Benchmark for ilmenite NaSbO3

Density. Calculations give 4.93 g/cm³ with LAK, 4.99 g/cm³ with r2SCANh, 4.84 g/cm³ with optB86b-vdW, 4.863 g/cm³ with PBEsol, 4.703 g/cm³ with PBE, 5.13 g/cm³ with HSE06+D3, 4.83 g/cm³ with rev-vdW-DF2, 4.94 g/cm³ with r2SCAN, 4.9 g/cm³ with HSE06 and 5.01 g/cm³ with r2SCAN+rVV10. Measurements give 4.95 g/cm³ (brizziite, calculated from X-ray cell), 4.8 g/cm³ (powder, commercial grade, about 95% pure) and 4.82 g/cm³ (brizziite, specific gravity).

Volume. Calculations give 12.77 Å³/atom with LDA, 12.96 Å³/atom with r2SCAN, 12.49 Å³/atom with HSE06+D3, 12.94 Å³/atom with AFQMC on the volume (with the RPA's size correction), 13.64 Å³/atom with PBE, 12.97 Å³/atom with PET-MAD-S 1.6 (machine-learned potential), 13.6 Å³/atom with PET-OMat-S (machine-learned potential), 13.16 Å³/atom with PBEsol, 13.05 Å³/atom with HSE06, 13.57 Å³/atom with CHGNet 0.3.0 (machine-learned potential), 13.25 Å³/atom with PET-OMAD-S (machine-learned potential), 12.9 Å³/atom with LAK, 14.51 Å³/atom with revPBE and 13.07 Å³/atom with SevenNet-0+D3(BJ) (machine-learned potential). Experiment gives 12.92 Å³/atom (diffraction).

Lattice constant c. Calculations give 16.26 Å with PBE, 16.02 Å with PBEsol and 15.85 Å with r2SCAN. Experiment gives 15.932 Å (X-ray diffraction).

Band gap. Calculations give 2.84 eV with WC, 2.79 eV with PBEsol, 6.81 eV with DD-RSH-CAM with spin-orbit coupling, 5.65 eV with GLLB-SC, 3.56 eV with r2SCAN+D3(BJ), 2.72 eV with rVV10, 4.69 eV with HSE06, 5.49 eV with an optimally tuned hybrid with spin-orbit coupling, 4.61 eV with r2SCANh, 2.24 eV with revPBE, 2.64 eV with PBE, 2.73 eV with LDA, 3.58 eV with r2SCAN and 4.84 eV with mBJ. In the lab it is 3.6 eV (ilmenite).

Lattice constant a. Calculations give 5.335 Å with PBEsol, 5.385 Å with PBE and 5.31 Å with r2SCAN. Measurements give 5.33 Å (E2_2 (ilmenite type)) and 5.301 Å (diffraction).